DFT (r2SCAN) run on Pb2CoLaSi in Fmm2 finished: a = 6.600 Å, length of lattice vector b = 6.602 Å, lattice parameter c = 10.55 Å, volumetric mass density = 9.252 g cm⁻³, mean nearest-neighbour distance = 2.562 Å, mean separation ⟨d⟩ between lead and its 2 closest neighbors = 2.601 Å
DFT (r2SCAN) run on SnAg3 in I4/mmm, Zn substitutional on Ag (ZnAg) (site 1 of 2), on 1 of 24 sublattice sites finished: a = 4.252 Å, lattice parameter c = 8.329 Å, mean dopant-site bond length (CN = 12) = 2.962 Å, atomic volume change ΔΩ/Ω0 = -0.301 %
DFT (r2SCAN) run on SnPd5Se in P4/mmm finished: a = 4.103 Å, lattice parameter c = 6.938 Å
DFT (r2SCAN) run on Al5GaAs3Sb3 in Pmm2, Sn substitutional on Sb (SnSb) (site 1 of 3), on 1 of 6 sublattice sites finished: a = 4.161 Å, length of lattice vector b = 4.156 Å, lattice parameter c = 18.02 Å, mean dopant-site bond length (CN = 4) = 2.647 Å, atomic volume change ΔΩ/Ω0 = 0.113 %
DFT (PBEsol) run on lutetium fluoride (LuF3) in Pm-3m finished: a = 4.266 Å, volumetric mass density = 4.961 g cm⁻³, mean nearest-neighbour distance = 2.133 Å, mean separation ⟨d⟩ between lutetium and its 6 closest neighbors = 2.133 Å [experimental value: LuF3 (Pnma): density = 8.33 g/cm³ (given as specific gravity)]
DFT (r2SCAN) run on Pt2Ir3La in P6/mmm finished: a = 5.365 Å, lattice parameter c = 4.346 Å
DFT (PBEsol) run on D022 vanadium trialuminide, La substitutional on vanadium (La_V), on 1 of 9 sublattice sites finished: a = 3.796 Å, lattice parameter c = 8.409 Å, mean dopant-site bond length (CN = 12) = 2.900 Å, atomic volume change ΔΩ/Ω0 = 5.121 %
DFT (r2SCAN) run on InPd5Se in P4/mmm finished: a = 4.045 Å, lattice parameter c = 7.075 Å [experimental value: a = 4.029, c = 6.986 Å (powder diffraction)]
DFT (r2SCAN) run on WZr2Hf2C5 in R3m finished: a = 3.254 Å, lattice parameter c = 39.90 Å
DFT (r2SCAN) run on MnGa4 in Im-3m finished: a = 5.569 Å [experimental value: a = 5.596 Å (cubic PtHg4 type, 300 K, powder X-ray diffraction)]
DFT (r2SCAN) run on Zn2Cu2Sr3Sb4 in P-3m1, Mg substitutional on Cu (MgCu), on 1 of 8 sublattice sites finished: a = 4.554 Å, lattice parameter c = 16.47 Å, mean dopant-site bond length (CN = 3) = 2.723 Å, atomic volume change ΔΩ/Ω0 = 1.097 %
hybrid DFT (HSE06) run on ilmenite-type calcium stannate, S substitutional on O (SO), on 1 of 24 sublattice sites finished: a = 5.531 Å, lattice parameter c = 15.52 Å, mean dopant-site bond length (CN = 4) = 2.509 Å, atomic volume change ΔΩ/Ω0 = 2.832 %
DFT (PBEsol) run on Y3MnAl3Si2 in P-62m (remark: not the ground state) finished: a = 6.821 Å, lattice parameter c = 4.175 Å
DFT (r2SCAN) run on Th3P4-type zirconium(IV) nitride, Cu substitutional on Zr (CuZr), 4.17% Cu doping finished: a = 6.777 Å, mean dopant-site bond length (CN = 8) = 2.354 Å, atomic volume change ΔΩ/Ω0 = 0.051 %
r2SCAN+D3(BJ) run on ZrTe2 in P63mc finished: a = 3.984 Å, lattice parameter c = 13.74 Å
DFT (r2SCAN) run on CoCsS2 in Immm finished: a = 5.367 Å, length of lattice vector b = 7.232 Å, lattice parameter c = 12.15 Å